{"formula": "ordered Cd0.25Zn0.75S", "sg": "#156", "case": "(11-20) face, t_film = 9.8 Å", "lab value": "Cd0.25Zn0.75S (alloy, P63mc): band gap 3.2 eV (film, optical absorption)", "xc": "r²SCAN", "calculated electronic band gap [eV]": 2.62}
{"formula": "HgTiO2Cl2", "case": "sheet", "xc": "HSE06", "calculated electronic band gap [eV]": 3.20}
{"formula": "Ga2TeSe", "sg": "P-3m1", "case": "sheet, 1 layer", "lab value": "GaTe0.5Se0.5 (alloy, monoclinic, C2/m): band gap 1.8 eV (nanostructure, photoluminescence)", "xc": "HSE06@PBE", "calculated electronic band gap [eV]": 1.91}
{"formula": "2H-silver", "case": "(10-10) face, t_film = 12.3 Å", "lab value": "bulk Ag (phase not stated): band gap 0 eV (a metal, no gap)", "xc": "SCC-DFTB (tight binding)", "calculated electronic band gap [eV]": 0.00}
{"formula": "Al4P2AsSb", "sg": "R3m", "case": "(11-20) surface, 10.0 Å film", "xc": "revPBE+D3(BJ)", "calculated electronic band gap [eV]": 0.40}
{"formula": "Ba2SrTi3O9 (barium strontium titanium oxide)", "sg": "#65", "xc": "LDA", "calculated electronic band gap [eV]": 1.72}
{"formula": "ilmenite-type magnesium titanate", "lab value": "band gap 3.7 eV (298 K)", "xc": "PBEsol", "calculated electronic band gap [eV]": 3.59}
{"formula": "full-Heusler TiAlRu2", "xc": "PBE", "calculated electronic band gap [eV]": 0.00}
{"formula": "B33 ZrNi", "sg": "Cmcm", "case": "(110) surface, 9.4 Å film", "lab value": "bulk ZrNi (CrB type, Cmcm): band gap 0 eV (a metal, no gap)", "xc": "PBE", "calculated electronic band gap [eV]": 0.00}
{"formula": "Ru3Rh intermetallic", "sg": "#63", "case": "(001) face, t_film = 8.6 Å", "xc": "PBEsol", "calculated electronic band gap [eV]": 0.00}
{"formula": "rock-salt PbS", "sg": "Fm-3m", "case": "(001) surface, 14.6 Å film", "lab value": "bulk PbS (Fm-3m): band gap 0.4 eV (bulk)", "xc": "HSE06@PBE", "calculated electronic band gap [eV]": 1.02}
{"formula": "Nb2O5 (niobium(V) oxide)", "sg": "#8", "lab value": "Nb2O5 (amorphous): band gap 3.4 eV", "xc": "HSE06@PBE", "calculated electronic band gap [eV]": 4.51}